Rb4AuI3 [Cmmm]; CAM-B3LYP; theoretical E_gap 6.50 eV
Os2B3 [P63/mmc, no. 194]; LDA; mean atomic volume 9.3 A^3/atom
V8Rh [I4/mmm, no. 139], under uniaxial strain of +2.4% in the [001] direction; PBEsol (remark: without LO-TO splitting); highest-frequency Γ mode without LO–TO splitting 326 cm-1
antiperovskite Lu3AlC [Pm-3m]; PBEsol (remark: without LO-TO splitting); highest-frequency Γ mode without LO–TO splitting 377 cm-1
titanium aluminide [P4/mmm, no. 123], with the lattice vectors of MnAl; LDA; lowest zone-center optical phonon frequency (negative if imaginary) 450.6 cm-1
InGa2AlP4 [Cm, no. 8]; HSE06; theoretical min. direct gap 2.448 eV
cadmium oxide [Pm-3m, no. 221]; HSE06; theoretical E_gap 0.00 eV [experimental value: CdO (Fm-3m): optical gap 2.1 eV (mostly optical values, may exceed electronic gap)]
ScZrSi2P2 [P4mm]; PET-MAD-S 1.6 (machine-learned potential); second-order elastic constant C44 22.22 GPa; ν_VRH 0.303; longitudinal wave velocity of the polycrystalline aggregate 6.464 km s⁻¹; polycrystalline shear wave velocity 3.439 km s⁻¹; elastic Debye temperature θ_D 442.3 K
V2Ni3 [I4/mmm, no. 139]; r2SCAN+rVV10; theoretical E_gap 0.00 eV
L10 AuCu [P4/mmm], -2.4% uniaxial strain along [001], other dimensions held; r²SCAN (remark: without LO-TO splitting); highest-frequency Γ mode without LO–TO splitting 206 cm-1
TaZrB4 [P6/mmm, no. 191]; PET-OMAD-S (machine-learned potential); modulus of rigidity (Hill average) 202.2 GPa; Hill-averaged Young's modulus 469.0 GPa; second-order elastic constant C11 517.3 GPa; second-order elastic constant C12 66.71 GPa; second-order elastic constant C13 138.4 GPa; second-order elastic constant C33 357.4 GPa
Pb2O3 [P21/c], at 16 GPa; PBEsol; mean atomic volume 13.6 A^3/atom [experimental value: Pb2O3 (P21/c) at ambient pressure: volume 15.28 Å³/atom (diffraction)]
Pt5Mg [P4/mmm, no. 123]; PBEsol; lowest zone-center optical phonon frequency (negative if imaginary) 49.16 cm-1
Sc2In3AlN6 [C2/m, no. 12]; r²SCAN; theoretical E_gap 2.31 eV
TiPd2 [I4/mmm], -1% uniaxial strain along [001]; r²SCAN; mean atomic volume 15.2 A^3/atom
lithium phosphate [I-42m, no. 121]; PBEsol; mean atomic volume 9.6 A^3/atom [experimental value: Li3PO4 (Pnma): volume 9.93 Å³/atom (diffraction)]